Simulation summary

Within PET-OMat-S (machine-learned potential), Gd2Co2Si5Ge [Amm2] (remark: without LO-TO splitting) is found to have a top zone-centre optical mode of 402 cm-1.

Bi1 Ca1 La1 Te1 [R3m, #160] was studied in r2SCAN, where its directionally averaged hole effective mass (harmonic mean) equals 0.419 mₑ.

Ag1 Br1 Cl3 Ga1 [P1, #1] (-1% uniaxial strain along [100]) was studied in PBEsol, where its energy difference ΔE with respect to the unstrained lattice equals 0.037 meV atom⁻¹ and its axial stress under uniaxial loading (tensile positive) equals -0.037 GPa.

Within r²SCAN+SOC, Al1 In3 Sb4 [Pmm2, #25] is found to have a formation enthalpy of -0.25 eV/atom.

Ge3Si11 [R3m] (+2.4% uniaxial strain along [1-100], other dimensions held) was studied in r²SCAN+SOC, where its calculated energy band gap equals 0.61 eV.

chalcopyrite silver aluminum disulfide [I-42d, #122] (+2.4% biaxial strain in the (110) plane, other dimensions held) was studied in r2SCAN, where its energy difference ΔE with respect to the unstrained lattice equals 11.21 meV atom⁻¹ and its ⟨σ∥⟩ (tension positive) equals 3.420 GPa.

La2ZrTiGe2 [Immm] was studied in r2SCAN, where its calculated density equals 6.378 g/cm3, its average nearest-neighbor distance equals 2.924 Å, its a-axis lattice constant equals 4.118 Å, its unit-cell edge length b equals 4.325 Å, its cell length c equals 16.43 Å and its mean distance between the titanium site and the 8 closest atoms equals 2.888 Å.

Within PBEsol, In4AlPAs4 [R3m] (-2% uniaxial strain along [11-20]) is found to have an average volume per atom of 26.2 Å³ per atom.

Within PBEsol, Ba3NiO4 [R-3c] (+2.4% uniaxial strain along [11-20]) is found to have a largest on-site spin moment of 1.235 μB, an energy difference ΔE with respect to the unstrained lattice of 3.161 meV atom⁻¹ and an axial stress under uniaxial loading (tensile positive) of 2.278 GPa.

C5 Nb1 Si3 Ta1 [P3m1, #156] was studied in HSE06 (remark: doubtful: the average over energy may be far from the value at the Fermi level itself, and can even change the other way), where its D(E) averaged from about 0.2 eV below to about 0.2 eV above EF equals 0.255 states/eV per atom.

Al3 In3 P1 Sb5 [P3m1, #156] was studied in HSE06, where its calculated minimum direct band gap equals 0.213 eV.

Within r2SCAN, N6 Ta5 W1 [P-6, #174] is found to have a phonon-limited in-plane resistivity ρab at 300 K of 43.94 μΩ-cm, a phonon contribution to the c-axis resistivity at 300 K of 50.90 μΩ-cm, an electron-phonon coupling strength λ of 0.474 and an average distance an electron travels between collisions at 300 K of 4.999 nm.

Within r²SCAN+SOC, Ga1 Mg1 Ti1 Zn1 [Pmmm, #47] is found to have a formation enthalpy of -0.29 eV/atom.

magnesium tin nitride [P3m1, #156] was studied in PET-OMAD-S (machine-learned potential), where its formation enthalpy equals -0.35 eV/atom.

Within G0W0+BSE, Br4 Cs2 In1 Tl1 [P2/m, #10] is found to have an index of refraction n at a wavelength of 589 nm accounting for electron-hole attraction of 1.962.

ZnGeO3 [C2/c] was studied in r²SCAN+D3(BJ), where its calculated energy band gap equals 2.59 eV.

Within PBEsol, rubidium hexafluorozirconate [Fm-3m, #225] is found to have an average volume per atom of 19.0 Å³ per atom. As measured, Rb2ZrF6 (P-3m1) has a volume of 17.60 Å³/atom (diffraction).

Within r2SCAN, Au7Sn [Fm-3m] (remark: without LO-TO splitting) is found to have a top zone-centre optical mode of 135 cm-1.

beta1-trinickel silicide (+2% uniaxial strain along [110], other dimensions held) was studied in HSE03, where its lowest zone-centre optic mode frequency (negative when imaginary) equals 185.0 cm-1.

Within r2SCAN, Cu2 In2 Mg1 S5 [Cm, #8] is found to have an average volume per atom of 21.5 Å³ per atom.

Ba2SrLu4O9 [R3] was studied in r2SCAN, where its directionally averaged hole effective mass (harmonic mean) equals 1.178 mₑ, its highest Γ-point phonon frequency of the simulation cell equals 689.5 cm-1 and its alloy formation enthalpy from the R3 parent compounds Ba3Lu4O9 and Sr3Lu4O9 equals -11.20 meV atom⁻¹.

Within r2SCAN, KCuC2 [C2/m] is found to have an average volume per atom of 22.3 Å³ per atom. In experiments on KCuC2 (P42/mmc), the volume is 22.92 Å³/atom (diffraction).

Hf2TiSiC4 [P3m1] was studied in PBEsol, where its formation enthalpy equals -0.12 eV/atom.

AgHg2GaO4 [I-42m] was studied in vdW-DF-cx (remark: doubtful: it relaxed to a cell whose proportions differ from the given one's by over 8%), where its D(E) averaged from about 0.2 eV below to about 0.2 eV above EF equals 0.273 states/eV per atom.

Mo2Si3C5 [R3m] (-1% biaxial strain in the (0001) plane) was studied in SOGGA, where its D(E) averaged from about 0.2 eV below to about 0.2 eV above EF equals 0.357 states/eV per atom, its energy difference ΔE with respect to the unstrained lattice equals 3.236 meV atom⁻¹ and its ⟨σ∥⟩ (tension positive) equals -4.832 GPa.

Ru1 Y3 Zn2 [P4/mmm, #123] was studied in PBEsol, where its in-plane ρ0 × λ (⊥ c) equals 10.15 10⁻¹⁶ Ω m², its ρλ figure of merit for c-axis transport equals 15.11 10⁻¹⁶ Ω m², its ν (Hill average) equals 0.293, its aggregate compressional wave velocity VP equals 4.478 km s⁻¹, its transverse acoustic velocity vT in polycrystalline form equals 2.424 km s⁻¹ and its Debye temperature ΘD from the average sound velocity equals 292.4 K.

Within DD-RSH-CAM+SOC, scheelite-type hafnium germanate (+2.4% biaxial strain in the (001) plane, other dimensions held) is found to have a calculated minimum direct band gap of 7.152 eV.

Al1 Hf2 Pt2 Sb1 [I-42d, #122] was studied in r2SCAN, where its lowest zone-centre optic mode frequency (negative when imaginary) equals 94.90 cm-1, its Tr(κL)/3 at 300 K equals 14.28 W m⁻¹ K⁻¹, its phonon thermal conductivity perpendicular to the c-axis at 300 K equals 14.67 W m⁻¹ K⁻¹, its phonon thermal conductivity along the c-axis at 300 K equals 13.50 W m⁻¹ K⁻¹ and its average lattice thermal conductivity of the isotopically pure crystal at 300 K equals 14.41 W m⁻¹ K⁻¹.

Within PBEsol, B1 Mg2 [R-3m, #166] is found to have a phonon-limited in-plane resistivity ρab at 300 K of 5.779 μΩ-cm, a phonon contribution to the c-axis resistivity at 300 K of 10.18 μΩ-cm, an electron-phonon coupling strength λ of 0.300 and an average distance an electron travels between collisions at 300 K of 19.44 nm.

Ca2BiInS5 [Cmc21] was studied in PBEsol (remark: without LO-TO splitting), where its top zone-centre optical mode equals 367 cm-1.

Bi2 Ge2 S5 [P-3m1, #164] was studied in rVV10, where its formation enthalpy equals -0.44 eV/atom.

N1 O1 Sb1 [Cc, #9] (+0.5% biaxial strain in the (001) plane) was studied in r2SCAN, where its energy difference ΔE with respect to the unstrained lattice equals 0.088 meV atom⁻¹ and its ⟨σ∥⟩ (tension positive) equals 0.149 GPa.